Within DFT (PBE), orthorhombic Zn$_3$CdSeS$_2$Te [Pmm2] is found to have a lattice parameter a of 4.099 Å, a unit-cell edge length b of 4.123 Å, a unit-cell parameter c of 11.68 Å, a mass per unit volume of 4.874 g/cc, a mean nearest-neighbour (NN) spacing of 2.467 Å and an avg. distance from Se to its 4 NNs of 2.571 Å.
Neutral V$_\text{Pd}$ in monoclinic Cu$_2$PdO$_4$ [C2/c] (28-atom cell) was studied in HSE03 (remark: doubtful), where its total magnetization of the cell equals 2 Bohr magnetons.
Within r2SCAN meta-GGA, the (010) surface plane of monoclinic GaInPAs [Cm] (4.1 Å film) is found to have a CBM depth below vacuum of 3.6 eV.
Within DFT (PBE), neutral Mo$_\text{i}$ in cubic Fe$_3$Mo$_3$N [Fd$\bar{3}$m] (28-atom cell) (remark: not the ground state) is found to have a maximum change in position of a host atom of 0.293 Å.
Within DFT (PBE), monoclinic MoTa$_2$CN$_2$ [Pm] is found to have an average volume per atom of 11 Å3/atom.
The (001) surface plane of monoclinic NbYO$_4$ [P2/c] (10.5 Å film) was studied in DFT (PBEsol), where its mean nearest-neighbour (NN) spacing equals 1.940 Å, its slab thickness between the outermost nuclei equals 9.873 Å and its shortest nearest-neighbor distance equals 1.831 Å.
Within WC, hexagonal BiMn [P6$_3$/mmc] is found to have a net spin moment of 1.8 μB/atom. As measured, it has a saturation moment per atom of 1.9 μB (low-temperature phase (LTP), low temperature, approximate, magnetometer).
Within DFT (PBEsol), the (110) surface plane of cubic Nb$_3$Ta [Fm$\bar{3}$m] (6.9 Å film) is found to have a surface energy per unit area of 2.4 J m⁻².
Within DFT (PBE), orthorhombic W$_{12}$TiZr [Cmmm] is found to have a computed VBM–CBM gap of 0.0 eV.
Cd4 S1 Se2 Te1 [Pm] was studied in PBEsol+D3 (remark: doubtful), where its harmonic average of the effective mass of holes over crystal directions equals 0.140 m_e.
Within MACE-MPA-0 (machine-learned potential), trigonal MnCdTe$_2$ [P$\bar{3}$m1] (remark: not the ground state) is found to have an elastic modulus C$_{44}$ of 10.87 GPa.
Within DFT (PBEsol), a film with its surfaces parallel to the (001) planes of TaC (about 11 Å thick, with V for the outermost Ta) is found to have a mean nearest-neighbour (NN) spacing of 2.103 Å, a vertical distance between the top and bottom atoms of 8.796 Å and a nearest-neighbour separation between a substitutional atom and the host film of 1.983 Å.
An atomically thin sheet of orthorhombic MoNbSe$_4$ [Pmma] (2 layers) was studied in PBE+D3(BJ), where its mean nearest-neighbour (NN) spacing equals 2.550 Å, its vertical distance between the top and bottom atoms equals 9.708 Å and its mean interlayer spacing ⟨d⟩ equals 6.301 Å.
The (11$\bar{2}$0) surface plane of rhombohedral NbTaLi$_2$O$_6$ [R$\bar{3}$] (5.2 Å film) was studied in DFT (PBEsol) (remark: doubtful: it includes the strain energy of another functional's geometry), where its surface energy per unit area equals 1.0 J m⁻².
Within DFT (PBEsol), the (100) surface plane of tetragonal TaAs [I4$_1$md] (5.2 Å film) is found to have an electron work function of 4.7 eV.
Within DFT (PBEsol), Ti$_\text{Ta}$ (site 2 of 2) in monoclinic Ta$_2$LuYO$_8$ [P2] (1 in 4) is found to have a total magnetization of the cell of 0.970 Bohr magnetons and a max. atomic spin moment m$_s$ of 0.109 Bohr magnetons.
The (110) surface plane of cubic LiI (6.4 Å film) was studied in PBEsol+D3(BJ), where its VBM depth below vacuum equals 5.4 eV. Measurements on LiI (Fm-3m) find an ionisation energy of 7.3 eV (photoemission threshold).
Within BLYP, Hf$_\text{Zr}$ in Ni3Sn-type Ni$_3$Zr (25% Hf) is found to have a mean density of states in a window of roughly ±0.4 eV centred on E$_F$ of 0.349 states/eV per atom.
Neutral V$_\text{Na}$ in triclinic Al$_2$Na$_2$K$_4$As$_3$P [P1] (24-atom cell, from the pure elements) was studied in PBEsol+D3 (remark: doubtful: it includes the strain energy of another functional's geometry), where its formation enthalpy equals 1.7 eV.
Within DFT (PBE), the (110) surface of diamond-cubic Ge [Fd-3m] (10.2 Å film, hydrogen-capped) is found to have a VBM depth below vacuum of 4.4 eV.
The (001) surface plane of cotunnite-type CaF$_2$ (3.5 Å film) was studied in DFT-LDA (remark: doubtful: it includes the strain energy of another functional's geometry), where its surface energy per unit area equals 0.4 J m⁻². Measurements on CaF2 (fluorite, Fm-3m) find a surface energy of 0.45 J/m² (controlled cleavage).
Within r2SCAN meta-GGA, zinc-blende SiC is found to have an average volume per atom of 10 Å3/atom. Measurements on it find a volume of 10.35 Å³/atom (diffraction).
The (100) surface of IrPtGe2 [Pmn21] (5.5 Å film) was studied in DFT (PBEsol), where its surface energy per unit area equals 1.7 J m⁻².
The (11$\bar{2}$0) surface plane of rhombohedral BiTlTe$_2$ [R$\bar{3}$m] (9.0 Å film) was studied in DFT (PBE), where its VBM depth below vacuum equals 4.4 eV.
Within DFT (PBEsol), the (001) surface of HfMoSi [Pnma] (12.2 Å film) is found to have a mean density of states in a window of roughly ±0.2 eV centred on E$_F$ of 0.527 states/eV per atom.
Within DFT (PBEsol), a neutral Ni vacancy (site 2 of 2) in CoNi3Si8 [Cmmm] (24-atom cell) is found to have an average outward relaxation of the first-neighbor shell around the defect of -0.071 Å and a maximum change in position of a host atom of 0.162 Å.
Within DFT (PBE), orthorhombic CuS$_2$ [Pnnm] is found to have a lattice parameter a of 4.719 Å, a unit-cell edge length b of 5.860 Å, a unit-cell parameter c of 3.628 Å, a mass per unit volume of 4.226 g/cc, a mean nearest-neighbour (NN) spacing of 2.176 Å and an average nearest-neighbor distance for sulfur atoms of 2.034 Å. When CuS2 (pyrite type, Pa-3) is measured, the density is 4.24 g/cm³.
Within DFT (PBE), the (110) surface of ScYN2 [P4/mmm] (9.5 Å film) is found to have a VBM depth below vacuum of 3.2 eV.
trigonal FeMn$_3$Te$_4$ [P$\bar{3}$m1] was studied in DFT (PBEsol), where its lattice parameter a equals 4.098 Å, its unit-cell parameter c equals 10.87 Å, its mass per unit volume equals 7.678 g/cc, its mean nearest-neighbour (NN) spacing equals 2.668 Å and its shortest nearest-neighbor distance equals 2.596 Å.
Within r2SCAN meta-GGA, neutral V$_\text{S}$ in Zr$_2$CS MAX phase (32-atom cell) is found to have a mean density of states in a window of roughly ±0.4 eV centred on E$_F$ of 0.266 states/eV per atom.
An atomically thin sheet of β-GaS [P6$_3$/mmc] (1 layer) was studied in DFT (PBE), where its computed min. direct gap equals 2.670 eV. Measurements on bulk GaS (P63/mmc) find a smallest direct gap of 2.92 eV (modulated reflectance at room temperature).
Within DFT (PBE), the (11$\bar{2}$0) surface plane of rhombohedral Pb$_2$TeS [R$\bar{3}$m] (4.4 Å film) is found to have a computed min. direct gap of 1.597 eV.